Calculated properties

Hg3Bi2P4 (space group F222) by r2SCAN+rVV10 => net magnetic moment 0.00 μB/atom
SrCaAu2As2 (space group Pnnm) by r2SCAN+rVV10 => density 8.01 g/cm³, energy above competing phases 10 meV/atom, cohesive energy 3.99 eV/atom, states at Fermi level 0.03 per eV per atom
La3Mg3PdGe2 (space group P-62m), compare: mixture by BEEF-vdW against the same mixture relaxed again => energy in BEEF-vdW above the mixture of its competing phases -37 meV per atom
Cd4NiO5 (space group R-3m), start: HSE06 by DFT (HSE06) => band gap of the HSE06 run from which G0W0 starts 1.09 eV
ZnBe3Mo4N8 (space group R3m) by PBEsol => shear modulus 149 GPa, Young's modulus 380 GPa
Ti3O5 (space group Cc) by r2SCAN+U => lead of the best altermagnetic order over the best other -4.3 meV per magnetic atom
V2MoO8 (space group C2/m) by r2SCAN => volume 12.5 Å³/atom; vs observed: V2MoO8 (Cmm2): volume = 13.18 Å³/atom (diffraction)
TlRuO4 (space group P2) by r2SCAN => largest atomic moment 1.33 μB, magnetisation 0.07 T, size of the spin polarisation at Fermi level 7 %
Bi2S3 (space group R-3m) by r2SCAN+rVV10 => formation energy -0.42 eV/atom; vs observed: Bi2S3 (orthorhombic, Pnma): formation enthalpy = -143.1 kJ/mol (298 K)
W3Ni (space group P-1) by r2SCAN => calculated band gap 0.00 eV
ScCoRhSn (space group F-43m) by r2SCAN => shear modulus 74 GPa, Young's modulus 189 GPa
La3PdInS7 (space group P63) by HSE06 => calculated band gap 0.93 eV
Ti2Ga2N (space group C2/m) by r2SCAN => volume 13.3 Å³/atom
NiAlSi (space group P-62m) by r2SCAN => bulk modulus 151 GPa
Ir(NO2)3 (space group R-3) by the RPA on formation and cohesion (on r2SCAN's orbitals) => formation energy by the RPA -0.18 eV per atom, cohesive energy by the RPA 3.81 eV per atom
GeS2 (space group P3121) by r2SCAN => net magnetic moment 0.00 μB/atom
Fe17O24 (space group Cm) by r2SCAN+U => volume 11.0 Å³/atom
Zr4MnBi2 (space group I4/mcm), double counting: fixed, bands: pbesol, kelvin: 600 by PBEsol+DMFT at 600 K with a fixed double counting => magnetic ions' share of the states at the poorer edge of the gap by DMFT, taken as 0 if there is no gap or a wide band sets it 0.00 %
Li2La2Ge3 (space group Cmcm), (011) surface by r2SCAN => work function 3.05 eV
TbMo6S8 (space group R-3) by r2SCAN => volume 18.2 Å³/atom
KSbTeSe (space group Pbcm) by vdW-DF-cx => formation energy -0.57 eV/atom
LuTaRu4Sn2 (space group P4/mmm), (112) surface by r2SCAN => surface energy 2.08 J/m2
MoMnIr6 (space group P-6m2), (10-11) surface by r2SCAN+rVV10 => surface energy 3.47 J/m2
Li2CdGe (space group P63/mmc) by r2SCAN+D4 => volume 18.3 Å³/atom
Bi2FeTe5 (space group P-3m1) by r2SCAN+rVV10 => volume 33.6 Å³/atom
Li6MgI8 (space group Fm-3m) by r2SCAN => density 4.12 g/cm³, energy above competing phases 18 meV/atom, cohesive energy 2.76 eV/atom
YPdAs (space group Pnma) by r2SCAN with spin-orbit coupling => inversion energy by r2SCAN (negative if inverted) -0.86 eV
Cs5Au5HgBi4 (space group P2/c) by HSE06 => calculated band gap 1.70 eV
Cu2RuO3 (space group C2/m) by r2SCAN => largest atomic moment 0.91 μB, magnetisation 0.34 T, size of the spin polarisation at Fermi level 100 %, lead of parallel spins over the best other order 7 meV per magnetic atom
V2RuAg (space group Cmmm) by r2SCAN => formation energy -0.01 eV/atom
Cr3Ga (space group Pm-3n), j: 0.78, double counting: fixed, bands: pbesol, kelvin: 600 by PBEsol+DMFT at 600 K with J = 0.78 eV and a fixed double counting, paramagnetic => paramagnet's gap by DMFT 0.0 eV, paramagnet's largest lasting local moment along one axis by DMFT 3.79 μB, largest instantaneous local moment along one axis by DMFT 3.98 μB
Ru2WO6 (space group P21/c) by r2SCAN (remark: the magnetic order is undecided) => largest atomic moment 0.71 μB, magnetisation 0.06 T, size of the spin polarisation at Fermi level 26 %, lead of parallel spins over the best other order -2 meV per magnetic atom